Within SevenNet-0 (machine-learned potential), B2 ClCs is found to have a mean atomic volume of 37.3 Å³/atom. In the lab, it shows a volume of 35.04 Å³/atom (diffraction).

Ga12Hf2NbV (P4mm, No. 99) was studied in DFT (PBE), where its maximum site-projected spin moment equals 1.240 Bohr magnetons.